1. cubic intermetallic MnIn4 (space group Im-3m): DFT (PBE) density 7.066 g/cm³, mean distance to the nearest neighbour 2.697 Å, lattice constant a 6.229 Å, mean distance from the In site to its 2 nearest neighbours 2.697 Å
2. orthorhombic iridium nickel silicide (IrNiSi2) (space group Pmn21): MACE-MPA-0 (machine-learned potential) formation energy -0.6 eV per atom
3. tetragonal intermetallic ZrAl3 (space group I4/mmm), in the unit cell of TiAl3: DFT (PBE) (remark: without LO-TO splitting) highest zone-center phonon 377 cm⁻¹
4. tetragonal intermetallic MoAl2 (space group P4/mmm), +1.5% (001) biaxial strain, out-of-plane dimension fixed: EAM (force field) lowest optical phonon at the zone centre (negative if imaginary) -44.58 cm⁻¹
5. trigonal Se (space group P3221), -3.6% biaxial strain in the (0001) plane, other dimensions held: PBE+D3(BJ) lowest optical phonon at the zone centre (negative if imaginary) 139.5 cm⁻¹
6. tetragonal SrCoTeO2 (space group P4/mmm): DFT (PBEsol) magnetic moment 0.0 μB per atom
7. rhombohedral intermetallic Co3Cu3Sn2 (space group R-3m): optB88-vdW density of states within about 0.2 eV of the Fermi level 1.091 states/eV per atom, spin polarisation near the Fermi level -61.62 %, largest spin moment on one atom 1.565 μB
8. rhombohedral ordered Cd0.5Mg0.5S0.5Te0.5 (space group R3m), +1% (10-10) biaxial strain: DFT (PBE) volume 30 Å³ per atom
9. trigonal TiSn3S4Se4 (space group P3m1), uniaxially strained by +2% along [0001], zero transverse strain: PBE+D3(BJ) energy relative to the unstrained cell 0.566 meV/atom, uniaxial stress, positive in tension 0.626 GPa
10. monoclinic CSi3O8 (space group C2): LDA+U hole mass (harmonic mean over directions) 1.843 m_e
11. tetragonal zinc tin oxide (ZnSnO2) (space group P4mm): RPBE (remark: doubtful) electron effective mass 0.32 electron masses
12. rhombohedral strontium zirconium palladium arsenide (SrZrPd2As2) (space group R3m): vdW-DF density of states within about 0.2 eV of the Fermi level 0.089 states/eV per atom
13. rhombohedral Sc5N4P (space group R-3m): DFT (r2SCAN) (remark: doubtful: it includes the strain energy of another functional's geometry) formation energy -2.0 eV per atom
14. Ti3C2Si MAX phase, uniaxially strained by +1% along [1-100], zero transverse strain: DFT (r2SCAN) density of states within about 0.4 eV of the Fermi level 0.304 states/eV per atom, energy relative to the unstrained cell 1.325 meV/atom, uniaxial stress, positive in tension 3.707 GPa
15. tetragonal manganese ruthenium platinum nitride (Mn6RuPtN2) (space group P4/mmm): WC (remark: doubtful) magnetic moment 1.0 μB per atom
16. rhombohedral copper aluminum oxide (CuAlO2) (space group R3m): MACE-MPA-0 (machine-learned potential) formation energy -1.8 eV per atom
17. monoclinic bismuth vanadium oxide (BiVO4) (space group P2/m): PBE+rVV10L (remark: doubtful: it includes the strain energy of another functional's geometry) formation energy -1.7 eV per atom
18. elpasolite Cs2LiYCl6 (space group Fm-3m), +1% uniaxial strain along [110]: hybrid DFT (HSE06) computed smallest direct gap 6.368 eV; vs measured: unstrained Cs2LiYCl6 (Fm-3m): band gap 7.5 eV (estimate from optical spectroscopy)
19. orthorhombic ordered VTa0.5Nb0.5O4 (space group Imm2), spin-unpolarized: DFT (r2SCAN) density of states within about 0.4 eV of the Fermi level 0.514 states/eV per atom
20. W2ReO9 (space group P-3m1): PET-OMAD-S (machine-learned potential) (remark: without LO-TO splitting) highest zone-center phonon 1003 cm⁻¹
21. orthorhombic In3P2As (space group C222): DFT (PBE) lattice constant a 6.021 Å, lattice constant b 18.05 Å, lattice constant c 6.023 Å, density 4.885 g/cm³, mean distance to the nearest neighbour 2.594 Å
22. CsCl-type NiSi: MACE-MPA-0 (machine-learned potential) energy relative to the Pnma structure 228.6 meV/atom
23. orthorhombic intermetallic Ni3Cu3Sn2 (space group Pmm2), +2.4% (001) biaxial strain: PET-OMat-S (machine-learned potential) energy relative to the unstrained cell 7.355 meV/atom, mean in-plane stress, positive in tension 3.577 GPa
24. 2H-WSe2, +3.6% (0001) biaxial strain: PBE+D3(BJ) (remark: doubtful) static dielectric constant 14; vs measured: unstrained WSe2 (P63/mmc): static permittivity 16 (in the basal plane)